- RuCo2Si6 (P-3m1): PBEsol density of states within about 0.2 eV of the Fermi level 0.356 states/eV per atom
- 2H-NbLiS2 (P6_3/mmc), ε_[11-20] = -2.4%, uniaxial: CHGNet 0.3.0 (machine-learned potential) energy relative to the unstrained cell 1.902 meV/atom, uniaxial stress, positive in tension -1.625 GPa
- HfGeO4 (hafnium germanate) (I4_1/a): MACE-MPA-0 (machine-learned potential) formation energy -2.78 eV per atom
- delta-Al3Ni2 (P-3m1): SCAN formation energy -0.71 eV per atom; vs experiment: formation enthalpy = -282.6 kJ/mol (δ)
- Ag4NaBr5 (C2/m): PET-MAD-S 1.6 (machine-learned potential) volume 24.7 Å³ per atom
- AlInN2 (P3m1), (0001) in-plane biaxial strain of -1%: PBE lattice constant a 3.314 Å, lattice constant c 16.51 Å, density 5.386 g/cm³, mean distance to the nearest neighbour 1.987 Å, shortest distance from Al to its first shell of neighbours 1.880 Å, longest distance from Al to its first shell of neighbours 1.993 Å
- ScCaSi (P4/nmm): PBEsol density of states within about 0.2 eV of the Fermi level 1.160 states/eV per atom
- WTiLi2O6 (P4/m): revPBE electron effective mass 0.49 electron masses
- BiSb3Se4Te2, sheet, biaxially strained in plane by -1.6%: PBE computed smallest direct gap 1.122 eV
- SnGeO2, sheet: rev-vdW-DF2 computed band gap 1.77 eV
- NbTaTiC3 (P3m1): revTPSS density of states within about 0.4 eV of the Fermi level 0.312 states/eV per atom
- Au2CdSnO4 (P4mm): rVV10 formation energy -0.46 eV per atom
- MoSSe (P-3m1): PBE0@PBE computed band gap 1.67 eV; vs experiment: MoSSe (Janus 1H monolayer, P3m1): optical gap = 1.75 eV (monolayer, 77 K, photoluminescence)
- ZrSiO4 (zirconium(IV) silicate) (Cmmm): r²SCAN+D3(BJ)-ATM bulk modulus 261 GPa; vs experiment: ZrSiO4 (phase not stated): bulk modulus = 228 GPa
- CaBaF4 (R-3m): HSE06@PBE computed band gap 8.60 eV
- PtTiSi2 (Pmn2_1), (100) biaxial strain, ε∥ = -3%, ε⊥ = 0: PBE density of states within about 0.2 eV of the Fermi level 0.434 states/eV per atom, energy relative to the unstrained cell 30.75 meV/atom, mean in-plane stress, positive in tension -11.98 GPa
- BeTeO4 (I-4): HSE06@PBE computed smallest direct gap 4.937 eV
- Al5Mo (P6_322): EAM (force field) elastic constant C44 13.23 GPa
- P2Se (I4_1/amd): PBEsol density 4.534 g/cm³, mean distance to the nearest neighbour 2.481 Å, lattice constant a 6.385 Å, lattice constant c 5.064 Å, mean distance from the P site to its 6 nearest neighbours 2.552 Å
- Ba2FeTaO6 (barium iron tantalate) (P4/mmm), at 3 gigapascals: MACE-MPA-0 (machine-learned potential) volume 13.7 Å³ per atom
- Mo5W3N8 (P3m1), (0001) in-plane biaxial strain of +2%: PBE energy relative to the unstrained cell 13.37 meV/atom, mean in-plane stress, positive in tension 10.85 GPa
- AgCdPO4 (Cmcm), (001) in-plane biaxial strain of -1.5%: PBE volume 12.8 Å³ per atom
- thortveitite-type dimagnesium diphosphate, (001) biaxial strain, ε∥ = +1.6%, ε⊥ = 0: PBEsol hole mass (harmonic mean over directions) 2.250 m_e, mean in-plane stress, positive in tension 3.994 GPa
- TlAg (P4/mmm), lattice fixed to that of AgCd: RPBE computed band gap 0.00 eV
- HfWO4 (Pmn2_1): CHGNet 0.3.0 (machine-learned potential) (remark: doubtful: it relaxed to a cell whose proportions differ from the given one's by over 8%; without LO-TO splitting) highest zone-center phonon 656 cm⁻¹
- GaInSb2 (P3m1): LDA bulk modulus 50 GPa
- WReSSe3, sheet: r²SCAN (remark: doubtful) work function 4.23 eV
- AlGaAsSb (R3m), (0001) in-plane biaxial strain of -3%: PBEsol strain normal to the (0001) plane 1.602 %
- FeMnTa2 (P4/mmm): LDA (remark: doubtful: it includes the strain energy of another functional's geometry) formation energy -0.21 eV per atom
- Sn2GeSi5 (P3m1): SevenNet-l3i5 (machine-learned potential) volume 24.5 Å³ per atom
- cubic LaAlO3 (Pm-3m): PBE0@PBE computed band gap 5.80 eV; vs experiment: LaAlO3 (perovskite): band gap = 5.6 eV (d-state bandgap)
- HfSi4C3Ge2 (I-4m2): MACE-MPA-0 (machine-learned potential) formation energy 0.11 eV per atom